At the GGA-PBEsol level, PbSnCuSe₃ (P2₁/m) shows a V/N of 24.3 Å³ per atom.
At the HSEsol level, rock salt InP (Fm3̄m) shows a V/N of 20.0 Å³ per atom. When InP (F-43m) is measured, the volume is 25.27 Å³/atom (diffraction).
At the rev-vdW-DF2 level, Sn2HfSSe5 (P3m1) shows a V/N of 25.8 Å³ per atom.
According to MEAM (force field), Mn₄Ni₅ (I4/mmm) (+1.5% (001) biaxial strain) (remark: not the ground state) has a V/N of 11.7 Å³ per atom.
According to GGA-PBEsol, Co₂Pd₃Pt₃ (Fmmm) (remark: not the ground state) has a V/N of 13.9 Å³ per atom.
At the GGA-PBEsol level, Cs₂NbI₆ (Fm3̄m) (-2.4% (110) biaxial strain) shows a V/N of 39.4 Å³ per atom.
According to rVV10, SeO₄ (C2/c) (remark: not the ground state) has a V/N of 15.0 Å³ per atom.
According to r2SCAN+D3(BJ), SrIn₂O₄ (R3̄m) has a V/N of 15.8 Å³ per atom. In the lab, SrIn2O4 (Pnma) shows a volume of 13.10 Å³/atom (diffraction).